L12 Cu3Au by r2SCAN meta-GGA -> density 12.36 g/cm³, energy above competing phases -10 meV/atom, cohesive energy 3.82 eV/atom, states at Fermi level 0.26 per eV per atom
K2GaSb2 (No. 62) by r2SCAN+rVV10 -> formation energy -0.53 eV/atom
SrAs (P-62m), gap: HSE06, wavelength: 589, thickness: 500 by r2SCAN+rVV10 with independent particles and HSE06's gap, at long wavelengths -> long-wave refractive index by independent particles 2.73, long-wave birefringence by independent particles 0.681
CaCrB4 (Cmmm) by r2SCAN meta-GGA -> density 3.75 g/cm³, energy above competing phases -6 meV/atom, cohesive energy 5.49 eV/atom
In5Se5Br3 (No. 156) by r2SCAN+rVV10 -> formation energy -0.76 eV/atom
K2TeSe4 (No. 12) by r2SCAN meta-GGA -> electronic permittivity 7.86
Li3VO4 (P-43m) by r2SCAN meta-GGA -> highest zone-centre line's slope with pressure 3.79 cm⁻¹ per GPa, highest zone-centre line's Grüneisen parameter 0.33, highest Raman-active line's slope with pressure 3.79 cm⁻¹ per GPa, least Grüneisen parameter of a zone-centre line above 50 cm⁻¹ -0.20, bulk modulus under hydrostatic pressure 72 GPa, highest vibration at Γ, without the longitudinal shift 835 cm⁻¹; vs measured: Li3VO4 (Pmn21): highest zone-centre phonon = 884 cm⁻¹ (powder, infrared absorption)
Sb2As2Se5I2 (No. 5), gap: HSE06, wavelength: 589, thickness: 500 by r2SCAN+rVV10 with independent particles and HSE06's gap, where absorption reaches 1 per μm (remark: by direct transitions alone, 0.22 eV above the indirect gap) -> photon energy at which absorption reaches 1 per μm 1.87 eV
Ba3Ge5 (No. 63) by r2SCAN meta-GGA -> volume 29.2 Å³/atom
RbCaI3 (No. 62) by r2SCAN meta-GGA -> electron mass in the lightest direction 0.98 mₑ, electron mass in the heaviest direction 1.81 mₑ, density-of-states mass of the electrons 2.12 mₑ, electrons' distance to the next band at their edge 0.04 eV, electrons' least distance to the next band, among the states near their edge 0.00 eV, distance from the electrons' edge to the other spin's 0.00 eV
boron trisulfide (No. 193) by r2SCAN meta-GGA -> formation energy -0.40 eV/atom; vs measured: B2S3 (phase not stated): formation enthalpy = -240.6 kJ/mol, or -0.4987 eV/atom (298 K)
BaScHO2 (No. 123) by DD-r2SCANH with spin-orbit coupling -> calculated band gap 4.52 eV
Na2SiTe3 (No. 2) by G0W0 with spin-orbit coupling -> calculated band gap 2.12 eV
CaPtSi3 (No. 107) by r2SCAN meta-GGA -> volume 17.6 Å³/atom
Pb4HgTe5 (P3m1) by r2SCAN+rVV10 -> density 7.96 g/cm³, energy above competing phases 25 meV/atom, cohesive energy 2.97 eV/atom
calcium tetrafluoroborate (No. 87) by r2SCAN+rVV10 -> calculated band gap 8.88 eV
molybdic anhydride (No. 159) by r2SCAN meta-GGA -> electronic permittivity by r2SCAN 4.80; vs measured: MoO3 (Pnma): electronic permittivity = 5.31
CuScS2 (No. 156) by r2SCAN meta-GGA -> formation energy -1.49 eV/atom
Tl2MnTcCl6 (No. 12) by HSE06 hybrid DFT -> calculated band gap 1.78 eV
antimony(III) bromide (No. 167) by r2SCAN+rVV10 -> formation energy -0.61 eV/atom; vs measured: SbBr3 (orthorhombic): formation enthalpy = -259.4 kJ/mol (298 K)
ScTeBr (No. 59) by vdW-DF3-opt2 -> net magnetic moment 0.00 μB/atom
BaSmMn2O6 (No. 44) by r2SCAN meta-GGA (remark: 4f moments left out) -> net magnetic moment 0.70 μB/atom
HfTe4 (P4/nmm) by rev-vdW-DF2 -> volume 28.8 Å³/atom
Ge3Cl4F4 (No. 5) by HSE06 hybrid DFT -> calculated least direct gap 3.74 eV
TbTl7 (No. 123) by r2SCAN meta-GGA -> formation energy -0.10 eV/atom
ThPo (No. 221) by r2SCAN meta-GGA -> resistivity at 300 K of a square wire 8 nm wide in r2SCAN 17.6 μΩ cm
Zr2Al3 (No. 43) by r2SCAN meta-GGA -> phonon-limited resistivity at 300 K along the best direction in r2SCAN 24.23 μΩ cm, ratio of the highest to the lowest resistivity by direction in r2SCAN 2.42, phonon-limited resistivity at 77 K by Ziman's formula in r2SCAN 4.81 μΩ cm, rise of the phonon-limited resistivity with temperature at 300 K 0.378 % per K, Drude lifetime of the electrons at 300 K in r2SCAN 13.5 fs, plasma energy in r2SCAN 3.18 eV
ErVO4 (I41/a) by r2SCAN meta-GGA -> static dielectric constant 15.5
TiBe2B2 (No. 164) by anisotropic Eliashberg theory in r2SCAN -> superconducting temperature by anisotropic Eliashberg theory in r2SCAN 6.8 K
TiAl3-type TaPd3 by r2SCAN meta-GGA -> phonon-limited resistivity at 300 K along the best direction in r2SCAN 8.94 μΩ cm, ratio of the highest to the lowest resistivity by direction in r2SCAN 1.38, phonon-limited resistivity at 77 K by Ziman's formula in r2SCAN 1.64 μΩ cm, rise of the phonon-limited resistivity with temperature at 300 K in r2SCAN 0.36 % per K, Drude lifetime of the electrons at 300 K 23.9 fs, plasma energy in r2SCAN 4.56 eV
IrIBr2 (No. 12) by r2SCAN+rVV10 -> density 7.02 g/cm³, energy above competing phases 2 meV/atom, cohesive energy 3.33 eV/atom
beryllium carbonate (No. 36) by r2SCAN meta-GGA -> formation energy -1.87 eV/atom; vs measured: BeCO3 (phase not stated): formation enthalpy = -1024 kJ/mol